compound  space group  case  functional  remark  result  expt.
rock-salt CaO  Fm-3m  -  HSE06+D3  -  lattice constant a 4.738 Å  a = 4.81 Å (powder, X-ray diffraction)
tetragonal KHF2  -  -  r2SCAN+D3  -  formation energy -2.46 eV per atom  formation enthalpy = -219.98 kcal/mol (298 K)
RhGa3  P42/mnm  -  B3LYP  -  volume 18.3 Å³ per atom  RhGa3 (Cmc21): volume = 15.56 Å³/atom (diffraction)
olivine-type Tm2ZnS4  -  using the r²SCAN-relaxed structure  an optimally tuned hybrid  4f levels left out  computed band gap 4.03 eV  band gap = 3.6 eV (olivine type)
hcp Ti  -  -  optB86b-vdW  -  elastic constant C33 194 GPa; elastic constant C44 42.1 GPa; elastic constant C66 48.7 GPa  C33 = 181 GPa (hcp), C44 = 46.7 GPa (hcp), C66 = 35 GPa (hcp)
Li2BeF4  R-3  -  revPBE  -  lattice constant a 13.718 Å; lattice constant c 9.159 Å  a = 13.29, c = 8.91 Å (diffraction)
γ-CuBr  F-43m  -  PBE+D3  -  TO phonon at Γ 140 cm⁻¹  zone-centre TO phonon = 127 cm⁻¹
pyrite-type MnTe2  -  -  revPBE  in its own antiferromagnetic order  net magnetic moment 0.00 μB per atom  -
cubic BaTiO3  Pm-3m  -  DFT-r2SCAN  -  cohesive energy 6.43 eV per atom  -
Cr5Si3  I4/mcm  -  revPBE  -  spin moment of Cr 0.00 μB; spin moment of Si 0.00 μB  -
C40 TaSi2  P6422  -  SCAN  -  net magnetic moment 0.00 μB per atom  -
Ag2Mo2O7  P-1  -  r2SCANh  of the electrons alone, at long wavelengths  refractive index 2.20; birefringence 0.187  -
KH3Se2O6  Pbcn  -  optB88-vdW  -  lattice constant a 15.995 Å; lattice constant b 6.177 Å; lattice constant c 6.313 Å  -
V2GeC MAX phase  -  -  r2SCAN+D3  -  lattice constant a 2.984 Å; lattice constant c 11.977 Å  a = 2.999, c = 12.242 Å (293 K, powder XRD)
Bi12SiO20  I23  -  AM05  -  elastic constant C33 114 GPa; elastic constant C44 22.7 GPa; elastic constant C66 22.7 GPa  C44 = 24.7 GPa (cubic, single crystal, 298 K)
A-type Pr2O3  -  -  HSE06+D3  -  volume 15.4 Å³ per atom  Pr2O3 (P321): volume = 15.40 Å³/atom (diffraction)
rocksalt NaF  -  -  BEEF-vdW  -  elastic constant C33 89.9 GPa; elastic constant C44 30.0 GPa; elastic constant C66 30.0 GPa  C44 = 28.1 GPa (cubic, single crystal, 298 K)
rock-salt CsF  Fm-3m  -  BEEF-vdW  -  bulk modulus 18 GPa  bulk modulus = 23.5 GPa (rock-salt)
K3SbS4  Cmc21  -  PBEsol, harmonic, on the crystal relaxed again in that  -  highest phonon at Γ with LO-TO splitting 378 cm⁻¹  -
osbornite (TiN)  -  -  BEEF-vdW, with its ensemble's spread  -  formation energy -1.64 eV per atom  formation enthalpy = -338.1 kJ/mol (cubic, 298 K)
pyrite-type SiAs2  -  -  DFT-r2SCAN  -  lattice constant a 6.057 Å  a = 6.023 Å (diffraction)
MnPSe3  R-3  -  DFT-HSE06  -  volume 26.8 Å³ per atom  -
CsCl-type FeAl  -  -  vdW-DF2  -  bulk modulus 160 GPa  bulk modulus = 152 GPa
β-BeI2  -  -  vdW-DF3-opt2  -  lattice constant a 11.934 Å; lattice constant c 21.581 Å  a = 12.19, c = 21.325 Å (diffraction)